First-principles data

| Crystal | Space group | Theory | Remark | Result | experimental value |
|---|---|---|---|---|---|
| K₃Nb₃O₆(BO₃)₂ | P31m, No. 157 | r²SCAN | - | pressure coefficient of the band gap dE_g/dP -43.7 meV/GPa; calculated slope of Eg versus the natural logarithm of volume 5.06 eV; calculated slope of the minimum direct gap vs. ln(V/V0) 5.44 eV; bulk modulus of elasticity 116 GPa | - |
| C₂H₃AgN₆O₂ | P2₁/c, No. 14 | r²SCAN+rVV10 | - | pressure coefficient of the band gap dE_g/dP -110 meV/GPa; calculated slope of Eg versus the natural logarithm of volume 2.88 eV; calculated slope of the minimum direct gap vs. ln(V/V0) 2.62 eV; bulk modulus of elasticity 26.1 GPa | - |
| BaWF6 | C2/m | r²SCAN+U | - | pressure coefficient of the band gap dE_g/dP -5.0 meV/GPa; calculated slope of Eg versus the natural logarithm of volume 0.29 eV; calculated slope of the minimum direct gap vs. ln(V/V0) 0.22 eV; d(log moment)/d(log volume) 0.02; bulk modulus of elasticity 56.6 GPa | - |
| ordered Ba₀.₇₅Ca₀.₂₅S | Cmmm, No. 65 | r²SCAN+rVV10 | - | pressure coefficient of the band gap dE_g/dP -42.8 meV/GPa; calculated slope of Eg versus the natural logarithm of volume 2.11 eV; bulk modulus of elasticity 49.4 GPa | - |
| Ca₂Sb | I4/mmm, No. 139 | r²SCAN+rVV10 | - | pressure coefficient of the band gap dE_g/dP -35.3 meV/GPa; calculated slope of Eg versus the natural logarithm of volume 1.36 eV; calculated slope of the minimum direct gap vs. ln(V/V0) 2.09 eV; bulk modulus of elasticity 38.5 GPa | - |
| Cs₂NaAsO₄ | P2₁/m, No. 11 | r²SCAN | - | pressure coefficient of the band gap dE_g/dP 135 meV/GPa; calculated slope of Eg versus the natural logarithm of volume -4.88 eV; calculated slope of the minimum direct gap vs. ln(V/V0) -4.98 eV; bulk modulus of elasticity 36.3 GPa | - |
| NaNbS₂ | P6₃/mmc, No. 194 | r²SCAN | - | pressure coefficient of the band gap dE_g/dP 14.9 meV/GPa; calculated slope of Eg versus the natural logarithm of volume -1.24 eV; calculated slope of the minimum direct gap vs. ln(V/V0) -2.71 eV; bulk modulus of elasticity 82.8 GPa | - |
| C₁₄H₂₈N₂O₈ | P-1, No. 2 | r²SCAN+rVV10 | - | pressure coefficient of the band gap dE_g/dP -42.7 meV/GPa; calculated slope of Eg versus the natural logarithm of volume 0.86 eV; calculated slope of the minimum direct gap vs. ln(V/V0) 0.61 eV; bulk modulus of elasticity 20.1 GPa | - |
| Zn₃B₇O₁₃Cl boracite | - | r²SCAN | - | pressure coefficient of the band gap dE_g/dP 62.9 meV/GPa; calculated slope of Eg versus the natural logarithm of volume -9.48 eV; calculated slope of the minimum direct gap vs. ln(V/V0) -9.48 eV; bulk modulus of elasticity 151 GPa | - |
| PTeS₃ | P2₁/c, No. 14 | r²SCAN+rVV10 | - | pressure coefficient of the band gap dE_g/dP -295 meV/GPa; calculated slope of Eg versus the natural logarithm of volume 3.41 eV; calculated slope of the minimum direct gap vs. ln(V/V0) 1.90 eV; bulk modulus of elasticity 11.5 GPa | - |
| BiMg₂RhO₆ | R3, No. 146 | r²SCAN | - | pressure coefficient of the band gap dE_g/dP 16.1 meV/GPa; calculated slope of Eg versus the natural logarithm of volume -2.58 eV; calculated slope of the minimum direct gap vs. ln(V/V0) -2.44 eV; bulk modulus of elasticity 160 GPa | - |
| eitelite Na₂Mg(CO₃)₂ | - | r²SCAN | - | pressure coefficient of the band gap dE_g/dP 17.7 meV/GPa; calculated slope of Eg versus the natural logarithm of volume -1.29 eV; calculated slope of the minimum direct gap vs. ln(V/V0) -2.64 eV; bulk modulus of elasticity 73.2 GPa | bulk modulus 68.6 GPa (single crystal, synchrotron single-crystal XRD in a diamond-anvil cell) |
| Sr3LaP3 | P213 | r²SCAN+rVV10 | - | pressure coefficient of the band gap dE_g/dP -49.4 meV/GPa; calculated slope of Eg versus the natural logarithm of volume 2.37 eV; calculated slope of the minimum direct gap vs. ln(V/V0) 2.37 eV; bulk modulus of elasticity 48.0 GPa | - |
| KEuMo₂O₈ | P-1, No. 2 | r²SCAN | - | pressure coefficient of the band gap dE_g/dP 44.3 meV/GPa; calculated slope of Eg versus the natural logarithm of volume -2.26 eV; calculated slope of the minimum direct gap vs. ln(V/V0) -2.16 eV; d(log moment)/d(log volume) 0.07; bulk modulus of elasticity 51.1 GPa | - |
| C₁₂H₁₉N₅O₂ | P-1, No. 2 | r²SCAN+rVV10 | - | pressure coefficient of the band gap dE_g/dP -64.8 meV/GPa; calculated slope of Eg versus the natural logarithm of volume 0.97 eV; calculated slope of the minimum direct gap vs. ln(V/V0) 0.71 eV; bulk modulus of elasticity 14.9 GPa | - |
| Cu₂PS₅ | P1, No. 1 | r²SCAN+rVV10 | - | pressure coefficient of the band gap dE_g/dP -39.3 meV/GPa; calculated slope of Eg versus the natural logarithm of volume 1.11 eV; calculated slope of the minimum direct gap vs. ln(V/V0) 0.29 eV; d(log moment)/d(log volume) 0.57; bulk modulus of elasticity 28.3 GPa | - |
| HgIn₄P₄S | R3m, No. 160 | r²SCAN+rVV10 | - | pressure coefficient of the band gap dE_g/dP 54.7 meV/GPa; calculated slope of Eg versus the natural logarithm of volume -3.76 eV; calculated slope of the minimum direct gap vs. ln(V/V0) -3.76 eV; bulk modulus of elasticity 68.7 GPa | - |
| WSeS | P-3m1, No. 164 | r²SCAN+rVV10 | - | pressure coefficient of the band gap dE_g/dP -24.2 meV/GPa; calculated slope of Eg versus the natural logarithm of volume 0.99 eV; calculated slope of the minimum direct gap vs. ln(V/V0) -1.34 eV; bulk modulus of elasticity 40.7 GPa | - |
| BaCaCo2F8 | P-1 | r²SCAN+U | - | pressure coefficient of the band gap dE_g/dP 4.0 meV/GPa; calculated slope of Eg versus the natural logarithm of volume -0.23 eV; calculated slope of the minimum direct gap vs. ln(V/V0) 0.05 eV; d(log moment)/d(log volume) 0.01; bulk modulus of elasticity 58.1 GPa | - |
| CuPtTeO₆ | C2/c, No. 15 | r²SCAN | - | pressure coefficient of the band gap dE_g/dP 6.8 meV/GPa; calculated slope of Eg versus the natural logarithm of volume -0.73 eV; calculated slope of the minimum direct gap vs. ln(V/V0) -1.86 eV; d(log moment)/d(log volume) 0.03; bulk modulus of elasticity 107 GPa | - |
| ZnNiOS | P6₃mc, No. 186 | r²SCAN | - | pressure coefficient of the band gap dE_g/dP -5.2 meV/GPa; calculated slope of Eg versus the natural logarithm of volume 0.59 eV; calculated slope of the minimum direct gap vs. ln(V/V0) 0.58 eV; d(log moment)/d(log volume) 0.16; bulk modulus of elasticity 113 GPa | - |
| C₁₀H₁₁BrO₃ | Cc, No. 9 | r²SCAN+rVV10 | - | pressure coefficient of the band gap dE_g/dP -15.6 meV/GPa; calculated slope of Eg versus the natural logarithm of volume 0.20 eV; calculated slope of the minimum direct gap vs. ln(V/V0) 0.22 eV; bulk modulus of elasticity 13.1 GPa | - |
| BaEr₄Si₅O₁₇ | P2₁/m, No. 11 | r²SCAN | 4f levels left out | pressure coefficient of the band gap dE_g/dP 43.3 meV/GPa; calculated slope of Eg versus the natural logarithm of volume -5.35 eV; calculated slope of the minimum direct gap vs. ln(V/V0) -5.05 eV; bulk modulus of elasticity 124 GPa | - |
| Sc₂(SeO₄)₃ | P2₁/c, No. 14 | r²SCAN | - | pressure coefficient of the band gap dE_g/dP 65.4 meV/GPa; calculated slope of Eg versus the natural logarithm of volume -2.11 eV; calculated slope of the minimum direct gap vs. ln(V/V0) -2.11 eV; bulk modulus of elasticity 32.2 GPa | - |